DFT results

CuPbSrO2F2 (space group Cmcm, No. 63); r2SCAN+rVV10; density of states within about 0.4 eV of the Fermi level: 0.158 states/eV per atom
SnHfSi4CGe5 (space group R3, No. 146); PBEsol; density of states within about 0.4 eV of the Fermi level: 0.450 states/eV per atom
Cr4W4Ta (space group I4/mmm, No. 139), at 3 GPa; r2SCAN; density of states within about 0.2 eV of the Fermi level: 0.493 states/eV per atom
VSe (space group Cmcm, No. 63), +3% uniaxial deformation along [010]; PBEsol; longest distance from V to its first shell of neighbours: 2.577 Å; mean transverse strain: -0.843 %
CrCoY2O6 (space group R-3, No. 148); r2SCAN; net magnetic moment: 0.3 μB per atom
V3CuO8 (space group C2/m, No. 12), biaxial ε∥ = +1%, (010) plane; r2SCAN; lattice constant a: 8.316 Å; lattice constant b: 5.513 Å; lattice constant c: 6.423 Å; density: 3.892 g/cm³; mean distance to the nearest neighbour: 1.734 Å; shortest distance from Cu to its first shell of neighbours: 1.889 Å
C15H15N3O2 (space group P-1, No. 2), at 2 GPa; rVV10; hole mass (harmonic mean over directions): 2.326 m_e
Au4NbMg3 (space group P4/mmm, No. 123), biaxial ε∥ = +1%, (001) plane; HISS+SOC (remark: doubtful: the k-mesh, or the interpolation on it, may be too coarse); density of states within about 0.2 eV of the Fermi level: 0.337 states/eV per atom
Ni4PdTi (space group F-43m, No. 216), uniaxially strained by +2.4% along [001], zero transverse strain; r2SCAN; mean distance to the nearest neighbour: 2.467 Å; shortest distance from Ti to its first shell of neighbours: 2.739 Å; longest distance from Ti to its first shell of neighbours: 2.879 Å
InBPAs (space group R3m); HSE06 (remark: doubtful: it includes the strain energy of another functional's geometry); formation energy: 0.0 eV per atom
KRuO3 (space group R-3), +4.5% biaxial strain in the (0001) plane, other dimensions held; PBEsol (remark: doubtful: the average over energy may be far from the value at the Fermi level itself, and can even change the other way); density of states within about 0.2 eV of the Fermi level: 0.543 states/eV per atom
BiFeO3 (space group R3m); PBEsol (remark: doubtful); volume: 12 Å³ per atom [expt.: BiFeO3 (R3c): volume = 12.36 Å³/atom (296 K, diffraction)]
Sn3As2Se3Te3 (space group C2/m, No. 12); r2SCAN; density: 6.082 g/cm³; mean distance to the nearest neighbour: 2.783 Å; lattice constant a: 13.26 Å; lattice constant b: 5.994 Å; lattice constant c: 8.202 Å; β of the conventional cell: 109.4 °
IrCu11 (space group P-62m); SevenNet-l3i5 (machine-learned potential) (remark: without LO-TO splitting); highest zone-center phonon frequency: 252 cm⁻¹
Mo2Co4AlTa (space group P-4m2, No. 115); PET-OMat-S (machine-learned potential); elastic constant C44: 95.97 GPa; Poisson's ratio (Hill average): 0.373; longitudinal speed of sound in a polycrystal: 5.023 km/s; transverse speed of sound in a polycrystal: 2.259 km/s; elastic Debye temperature: 321.8 K
Al4HfSc (space group F-43m, No. 216); PBEsol; Poisson's ratio (Hill average): 0.175; longitudinal speed of sound in a polycrystal: 6.584 km/s; transverse speed of sound in a polycrystal: 4.131 km/s; elastic Debye temperature: 523.7 K